First-principles data

formula, symmetry, system, functional, result, measured
ZnAl2O4 spinel, Fd-3m, -, r²SCAN0, computed least direct gap 7.34 eV, -
antimony selenide iodide, "Pnma, orthorhombic", -, HSE06+D3, highest phonon at Γ with LO-TO splitting 231 cm⁻¹, -
γ-titanium monoaluminide, -, -, PBE+D3, energy of formation -0.4 eV per atom, formation enthalpy = -72.7 kJ/mol
orthorhombic perovskite samarium scandium oxide, -, -, r²SCAN+D3, isotropic shear modulus 91.1 GPa; isotropic Young's modulus 234 GPa; isotropic Poisson's ratio 0.285; elastic constant C11 318 GPa; elastic constant C12 124 GPa; elastic constant C13 136 GPa, -
1T-hafnium(IV) telluride, -, -, BEEF-vdW, lattice constant a 3.996 Å; lattice constant c 7.027 Å, "a = 3.951, c = 6.658 Å"
L21 Ni2MnGa, -, -, vdW-DF2, volume 13 Å³ per atom, -
β-dipotassium chromate, -, -, DFT-PBEsol, lattice constant b 5.850 Å; lattice constant c 10.347 Å, "a = 7.663, b = 5.922, c = 10.388 Å (diffraction, on the paper's own axes)"
scheelite-type barium tungsten oxide, "I41/a, tetragonal", -, DFT-r2SCAN, highest phonon at Γ with LO-TO splitting 938 cm⁻¹, -
LuNiSi3, "Cmmm, orthorhombic", -, HSEsol, lattice constant a 3.850 Å; lattice constant b 20.643 Å; lattice constant c 3.852 Å, -
K2AgVS4, Fddd, -, LAK, lattice constant a 5.943 Å; lattice constant b 13.054 Å; lattice constant c 22.008 Å, "a = 5.807, b = 12.939, c = 22.296 Å (diffraction, on the paper's own axes)"
huntite-type yttrium aluminium borate, -, -, r²SCAN+D3, isotropic shear modulus 92.3 GPa; isotropic Young's modulus 241 GPa; isotropic Poisson's ratio 0.308; elastic constant C11 424 GPa; elastic constant C12 217 GPa; elastic constant C13 102 GPa, "C11 = 404.7 GPa (295 K, ultrasonic pulse-echo), C12 = 211.4 GPa (295 K, ultrasonic pulse-echo), C13 = 97.5 GPa (295 K, ultrasonic pulse-echo)"
Fe2Ge3, "P-4c2, tetragonal", -, DFT-HSE06, energy of formation 0.2 eV per atom, -
rock-salt stannous telluride, "Fm-3m, cubic", -, rev-vdW-DF2, bulk modulus 42 GPa, "bulk modulus = 43.5 GPa (cubic, 300 K)"
nickel(II) niobate, "Pbcn, orthorhombic", -, r²SCAN0, volume 11 Å³ per atom, volume = 11.16 Å³/atom (diffraction)
BaMgF4, Cmc21, -, RPBE, computed least direct gap 6.95 eV, optical gap = 9.5 eV (absorption onset from transmission and excitation spectra)
Cs5P5Se12, P-4, -, SCAN, computed band gap 1.8 eV, "optical gap = 2.17 eV (approximate, absorption edge)"
BaGa4Se7, Pc, -, r²SCAN+rVV10, cohesive energy 3.80 eV per atom, -
rock-salt caesium fluoride, "Fm-3m, cubic", on the r2SCAN structure, r²SCAN with independent particles and r²SCAN's gap, electronic permittivity 2.42, "electronic permittivity = 2.17 (square of refractive index, labelled sodium D line)"
Be2C, Fm-3m, -, r²SCAN+D3, volume 7 Å³ per atom, volume = 6.77 Å³/atom (diffraction)
YMnO3, P63cm, -, PBE0, net moment 0.3 μB per atom, "YMnO3 (hexagonal, P63cm): saturation moment per atom = 0.04 μB (in a saturating field, average per Mn over oxygen-deficient strained film on Al2O3 with coexisting ferromagnetic and antiferromagnetic regions, SQUID magnetometry)"
SrMgSnSe4, "Fdd2, orthorhombic", -, optB88-vdW, lattice constant a 21.922 Å; lattice constant b 22.051 Å; lattice constant c 13.512 Å, "a = 21.76, b = 21.858, c = 13.406 Å (293 K, diffraction, on the paper's own axes)"
NaTl-type LiIn, -, -, BEEF-vdW, lattice constant a 6.951 Å, "a = 6.75 Å (NaTl type, measured at 300 K, corrected to 10 K for thermal expansion)"
NdAlGe, "I41md, tetragonal", -, DFT-r2SCAN, volume 22 Å³ per atom, -
NbMn2, P63/mmc, -, DFT-PBEsol, energy of formation -0.1 eV per atom, "formation enthalpy = -45.04 kJ/mol (C14 Laves, MgZn2-type, 298 K, drop isoperibolic calorimetry in Ni bath)"